Simulation summary

According to SevenNet-l3i5 (machine-learned potential), Ti2N2S (Cmc2_1, orthorhombic) ([001] axis strained uniaxially by -1%) has a volume of 18.2 Å³ per atom.
At the SevenNet-0 (machine-learned potential) level, the niobium boride Nb3B4 (Immm, orthorhombic) shows a volume of 10.6 Å³ per atom. As measured, it has a volume of 10.97 Å³/atom (diffraction).
At the SOGGA level, Y2TaCo2 intermetallic (Immm, orthorhombic) (biaxially strained by -1.5% in the (001) plane) shows a volume of 18.2 Å³ per atom.
At the MACE-MPA-0 (machine-learned potential) level, Ta5Nb intermetallic (P-3m1, trigonal) shows a volume of 18.3 Å³ per atom.
According to DFT-PBEsol, Hf5Zr3Pt2Cu2 intermetallic (Cm, monoclinic) has a volume of 18.8 Å³ per atom.
According to DFT-r2SCAN, the lanthanum manganese germanide LaMnGe (Pmmn, orthorhombic) (↑↓↑↓ spin order) (remark: doubtful) has a volume of 22.9 Å³ per atom.
At the DFT (LDA) level, chalcopyrite AlAgSe2 shows a volume of 23.3 Å³ per atom. When it is measured, the volume is 23.83 Å³/atom (diffraction).
According to DFT-r2SCAN, the gallium vanadium selenide GaVSe4 (Pnc2, orthorhombic) has a volume of 21.0 Å³ per atom.
According to DFT-r2SCAN, K2Mg2SbBi (P4mm, tetragonal) has a volume of 32.7 Å³ per atom.
According to DFT-r2SCAN, the barium copper oxide BaCu2O2 (I4_1/amd, tetragonal) ([001] axis strained uniaxially by +3%) has a volume of 16.6 Å³ per atom. Experimentally, unstrained BaCu2O2 (I41/amd) has a volume of 16.48 Å³/atom (diffraction).
According to DFT-r2SCAN, the calcium silver germanide CaAg6Ge2 (P4/mmm, tetragonal) has a volume of 19.1 Å³ per atom.
According to DFT-r2SCAN, PtNiAl2 intermetallic (P4/mmm, tetragonal) (P4/mmm ordered phase, 33% dissimilar pairs) has a volume of 13.1 Å³ per atom.
According to r²SCAN+rVV10, the ruthenium oxide Ru4O5 (Cmcm, orthorhombic) has a volume of 10.4 Å³ per atom.
According to DFT-r2SCAN, the silver cadmium fluoride Ag3Cd2F7 (I4/mmm, tetragonal) (16 GPa) has a volume of 13.0 Å³ per atom.
According to r²SCAN+D3(BJ), the tantalum sulfide TaS2 (R-3m, rhombohedral) ([0001] axis strained uniaxially by -2%) has a volume of 19.2 Å³ per atom. When unstrained TaS2 (Fmm2) is measured, the volume is 35.06 Å³/atom (diffraction).
At the PET-OMat-S (machine-learned potential) level, the lanthanum ruthenium lead silicide LaRuPbSi (P2_1/m, monoclinic) ([010] axis strained uniaxially by -1%) shows a volume of 22.6 Å³ per atom.
At the HSE06+D3 level, alpha-CF4 (C2/c) (at 8 GPa) (remark: doubtful: two programs disagree under rVV10) shows a volume of 9.5 Å³ per atom. Measurements on CF4 (C2/c) at ambient pressure find a volume of 13.32 Å³/atom (diffraction).
According to SevenNet-0 (machine-learned potential), the scandium bismuth ruthenium oxide ScBi3Ru2O9 (C2/m, monoclinic) (15 GPa) has a volume of 12.2 Å³ per atom.
At the DFT-r2SCAN level, Ti2CoAl3 intermetallic (Cmmm, orthorhombic) (remark: doubtful) shows a volume of 14.9 Å³ per atom.
According to PET-OMAD-S (machine-learned potential), BaTiO3 (P63/mmc) has a volume of 14.3 Å³ per atom. Measurements on BaTiO3 (R3m) find a volume of 12.85 Å³/atom (diffraction).
According to PET-MAD-S 1.6 (machine-learned potential), ScPd2Pb (Fm-3m) has a volume of 18.3 Å³ per atom.
According to r²SCAN+rVV10, WCr2PtC (P4/mmm) (-0.5% biaxial strain in the (001) plane) has a volume of 12.5 Å³ per atom.
According to PET-OMAD-S+D3(BJ) (machine-learned potential), Sr2SnI6 (R-3m) (at 1 GPa) has a volume of 37.3 Å³ per atom.
At the DFT-r2SCAN level, Cu10AlIn intermetallic (P-62m, hexagonal) shows a volume of 12.5 Å³ per atom.